At the PBE+D3 level, the trigonal LiCuCl₂(112̄0) surface in P3m1, trigonal (d_slab = 3.9 Å) (remark: doubtful: it includes the strain energy of another functional's geometry) shows a γ_surf of 0.27 J/m^2.
According to rev-vdW-DF2, NaCl-type NaH has a shear modulus (VRH average) of 25.00 GPa, a modulus of elasticity (Hill average) of 57.95 GPa, a C11 of 58.40 GPa, a C12 of 13.27 GPa, a C44 of 26.77 GPa and a Poisson's ratio (Voigt–Reuss–Hill average) of 0.159.
According to GGA-PBE, the neutral nitrogen interstitial in trigonal TiTaNbC₃ in P3m1, trigonal (cell size N_atoms = 24) has a largest displacement magnitude among host-lattice atoms of 0.169 Å.
According to rev-vdW-DF2, a two-dimensional structure of α-SnO in P4/nmm, tetragonal (layer number N = 1) has an E_vac − E_VBM of 5.60 eV. When SnO (P4/nmm) is measured, the ionisation energy is 4.65 eV (film, p-type, measured in air, photoelectron spectroscopy in air).
At the HSE level, the (001) surface of orthorhombic InS in Pnnm (3.9 Å film) shows a calculated smallest direct gap of 2.321 eV. As measured, bulk InS (Pnnm) has a smallest direct gap of 2.44 eV (single crystal, 300 K, optical measurements).
At the MS2 level, a lead atom occupying a lithium lattice site in orthorhombic LiB₄Ge in Pmmm, orthorhombic (sublattice concentration 1/4) (remark: doubtful: it includes the strain energy of another functional's geometry) shows an energy of substitution of 2.13 eV.
According to GGA-PBE, the (010) surface of MnP-type NiSi in Pnma (8.4 Å film) has a near-Fermi-level density of states (DOS, window half-width ≈ 0.2 eV) of 0.408 states/eV per atom.
At the r2SCAN+D4 level, the rock-salt AlAs(001) surface in Fm3̄m, cubic (d_slab = 10.5 Å) shows a near-Fermi-level density of states (DOS, window half-width ≈ 0.2 eV) of 0.348 states/eV per atom.
At the r2SCAN+D3(BJ) level, arsenic on a lattice site in gray Se (sublattice concentration 1/27) shows an energy of substitution of 0.32 eV.
At the PBE+D3(BJ) level, a two-dimensional structure of monoclinic MoReS₄ in Pm, monoclinic (layer number N = 1) shows an E_f of -0.60 eV/atom.
At the r²SCAN level, a (11-20) film of Y2ScAlO6 (about 8 Å thick) shows an E_vac − E_VBM of 6.31 eV.
According to GGA-PBEsol, orthorhombic ordered Ge₀.₁₂₅Si₀.₈₇₅ in Pmm2, orthorhombic has a mean atomic volume of 20.4 Å^3/atom.
According to GGA-PBEsol, a strontium atom occupying a cerium lattice site in hexagonal MgCePd in P6̄2m, hexagonal (11.1% Sr-doped) has a near-Fermi-level density of states (DOS, window half-width ≈ 0.4 eV) of 2.782 states/eV per atom, a spin polarisation of the electronic states near the Fermi level of 49.28 %, a total spin magnetic moment of the cell of 6.674 μ_B and a maximum local spin moment of 0.684 μ_B.
According to PBE+D3(BJ), a neutral Cu interstitial in W3MoSe8 in P-6m2 (36-atom cell) has a calculated largest E_g near the Fermi energy of 0.239 eV and a calculated highest occupied to lowest unoccupied eigenvalue gap of 0.000 eV.
At the HSEsol level, rhombohedral ordered Sc₀.₅Al₀.₅N in R3m, rhombohedral shows a calculated largest E_g near the Fermi energy of 4.094 eV and a calculated highest occupied to lowest unoccupied eigenvalue gap of 4.094 eV.
According to PET-OMAD-S+D3(BJ) (machine-learned potential), a sheet of MgCdCl4 in C2/m (2 layers) has a cleavage energy of 0.29 J/m^2.
According to PET-OMat-S (machine-learned potential), orthorhombic Ga₃As₂Sb in Imm2, orthorhombic has a mean atomic volume of 25.8 Å^3/atom.
According to GGA-PBE, a (111) thin film of Ru (thickness t ≈ 11 Å) has a WF of 4.97 eV.
According to optB86b-vdW, the (001) surface of TaW2Si6 in Fmmm (20.7 Å film) has a WF of 4.59 eV.
According to r2SCAN+D3(BJ), the tetragonal Li₂GaPTe(110) surface in P4/mmm, tetragonal (d_slab = 7.6 Å) (remark: doubtful: it includes the strain energy of another functional's geometry) has a γ_surf of 0.51 J/m^2.
According to HSE06@PBE, the monoclinic AlGaO₃(100) surface (d_slab = 15.7 Å) has a CBM depth below vacuum of 3.92 eV.
According to BLYP, the tetragonal Cu₂TlSe₂(100) surface in I4/mmm, tetragonal (d_slab = 3.8 Å) has a near-Fermi-level density of states (DOS, window half-width ≈ 0.2 eV) of 0.303 states/eV per atom.
According to HSE, a manganese atom occupying a lithium lattice site in beta-LiGaO₂ (sublattice concentration 1/8) (remark: doubtful: the moment doesn't fit the electron count, so bands are partly filled on this k-mesh) has a calculated largest E_g near the Fermi energy of 3.189 eV, a calculated highest occupied to lowest unoccupied eigenvalue gap of 0.000 eV, a total spin magnetic moment of the cell of 5.738 μ_B and a maximum local spin moment of 4.538 μ_B. In the lab, undoped LiGaO2 (Pna21) shows a band gap of 5.2 eV.
According to HSE, a two-dimensional structure of PbI₂ has a CBM depth below vacuum of 3.40 eV.
At the PET-MAD-S 1.6 (machine-learned potential) level, Ta2Nb2As3P in P1 shows a K_0 of 163 GPa.
According to MS2, trigonal Ag₉Ga₂Sn in P3̄m1, trigonal (remark: doubtful: it includes the strain energy of another functional's geometry) has an E_f of -0.03 eV/atom.
According to DFT-LDA, monoclinic B₃N₂As in C2/m, monoclinic (remark: doubtful: it includes the strain energy of another functional's geometry) has an E_f of -0.63 eV/atom.
At the GGA-PBEsol level, the trigonal TiMoN₂(101̄0) surface in P3̄m1, trigonal (d_slab = 7.4 Å) shows a γ_surf of 2.30 J/m^2.
At the GGA-PBEsol level, the monoclinic Al₂Cu(001) surface in C2/m, monoclinic (d_slab = 13.5 Å) shows a near-Fermi-level density of states (DOS, window half-width ≈ 0.2 eV) of 0.316 states/eV per atom.
According to GGA-PBE, the rhombohedral SiO₂(101̄0) surface in R32, rhombohedral (d_slab = 9.3 Å) has an average nearest-neighbor distance of 1.621 Å, a film thickness measured between the outermost atomic centers of 10.57 Å and a minimum interatomic distance of 1.524 Å.
According to GGA-PBE, the neutral indium vacancy in tetragonal Ba₄In₂S₅Te₂ in P4/mbm, tetragonal (26-atom cell, μ_i = μ_i(pure element)) has a formation enthalpy of 4.30 eV.
According to MACE-MPA-0 (machine-learned potential), monoclinic Ga₂Te₂Se in Cc, monoclinic has an E_f of -0.44 eV/atom.